Calculated properties

Compound & Symmetry & Method & Mean atomic volume [Å^3/atom] & expt. \\
\hline
Zn$_{2}$TeSe & P-4m2, tetragonal & PET-MAD-S 1.6 (machine-learned potential) & 25.5 & - \\
GaInSeTe & Cm, monoclinic & PET-OMat-S+D3(BJ) (machine-learned potential) & 30.3 & - \\
Ti$_{2}$ZrHfO$_{8}$ & C222, orthorhombic & MACE-MPA-0 (machine-learned potential) & 13.2 & - \\
face-centered cubic Pd & - & GGA-PBE & 15.3 & volume 14.75 Å³/atom (diffraction) \\
Ga$_{2}$Li$_{2}$Se$_{3}$S & Cm, monoclinic & GGA-PBEsol & 22.2 & - \\
TiZrBa$_{2}$O$_{6}$ & P4/mmm, tetragonal & MACE-MPA-0 (machine-learned potential) & 14.2 & - \\
Sc2InAl3N6 & P31m & PET-OMat-S+D3(BJ) (machine-learned potential) & 12.5 & - \\
Cd$_{2}$TeSe & P-4m2, tetragonal & bond-order (force field) & 30.6 & - \\
Cs2HfF6 & P-3m1 & vdW-DF-C09 & 18.0 & volume 19.65 Å³/atom (diffraction) \\
NiAlCu$_{12}$Ti$_{2}$ & Fmm2, orthorhombic & EAM (force field) & 13.0 & - \\
Pb$_{5}$S$_{3}$Se$_{2}$ & Immm, orthorhombic & GGA-PBE & 28.2 & - \\
TaAlN$_{2}$O & Cc, monoclinic & GGA-PBE & 16.6 & - \\